Computed values

In the lab, GaS (P63/mmc) shows a volume of 21.57 Å³/atom (diffraction). GaS (Pnnm) (initial structure: P21/c) was studied in PBEsol, where its cell volume per atom equals 20.0 Å³ per atom.

Zr2Co3Ni (R-3m) was studied in rVV10, where its cell volume per atom equals 14.0 Å³ per atom.

When NbSn2 (Fddd) at ambient pressure is measured, the volume is 22.12 Å³/atom (diffraction). NbSn2 (Fddd) (at 4 GPa) was studied in r2SCAN, where its cell volume per atom equals 21.7 Å³ per atom.

Fe2Pd2Ni5 (C2/m) (under biaxial strain of +1.5% in the (010) plane) was studied in r2SCAN, where its cell volume per atom equals 12.0 Å³ per atom.

TaCoSi (F-43m) was studied in mBEEF, where its cell volume per atom equals 14.2 Å³ per atom.

UCo3 (R-3m) (under biaxial strain of +1.5% in the (0001) plane) was studied in PBEsol, where its cell volume per atom equals 12.9 Å³ per atom.

Within N12, Ti2FeN (R-3m) is found to have a cell volume per atom of 11.2 Å³ per atom.

Within PBEsol, IrPt2PdSi4 (Pm) (under uniaxial strain of -2.4% in the [001] direction) is found to have a cell volume per atom of 14.5 Å³ per atom.

Within PBEsol, MnZrO3 (R3c) (under biaxial strain of -0.75% in the (0001) plane) is found to have a cell volume per atom of 11.8 Å³ per atom.

Within PBEsol, Nb3WFe2 (P4/mmm) (magnetic ordering: ferromagnetic) is found to have a cell volume per atom of 14.8 Å³ per atom.

In experiments on C2H8N6NiS2 (P21/c) at ambient pressure, the volume is 10.35 Å³/atom (293 K, diffraction). Within r²SCAN+rVV10, C2H8N6NiS2 (P21/c) (under 2 GPa pressure) is found to have a cell volume per atom of 9.0 Å³ per atom.

Within BEEF-vdW, Cu3AsSe4 (P-43m) is found to have a cell volume per atom of 22.8 Å³ per atom.

Within PBEsol, Si3Sb4 (C2/m) (under 7.5 GPa pressure) is found to have a cell volume per atom of 20.2 Å³ per atom.

Ru3Ge (Pm-3m) was studied in MS2 (remark: doubtful), where its cell volume per atom equals 13.8 Å³ per atom.

Within r2SCAN, LiTlTiF6 (P312) (under biaxial strain of -1.5% in the (0001) plane) is found to have a cell volume per atom of 15.4 Å³ per atom.

Experimentally, Sr2ZnWO6 (Fm-3m) has a volume of 12.59 Å³/atom (diffraction). Within PET-OMat-S (machine-learned potential), cubic double perovskite Sr2ZnWO6 is found to have a cell volume per atom of 13.1 Å³ per atom.